| formula | symmetry | method | ΔHf [eV per atom] | measured |
|---|---|---|---|---|
| NbB2 | P6/mmm | PBEsol on rescaled r2SCAN geometries | -0.79 | formation enthalpy -180 kJ/mol, or -0.622 eV per atom (one of five measurements, from −0.60 to −0.85 eV, at 298 K) |
| CoSi2 | Fm-3m, #225 | r²SCAN | -0.42 | formation enthalpy -23.6 kcal/mol (CaF2 type, 298 K) |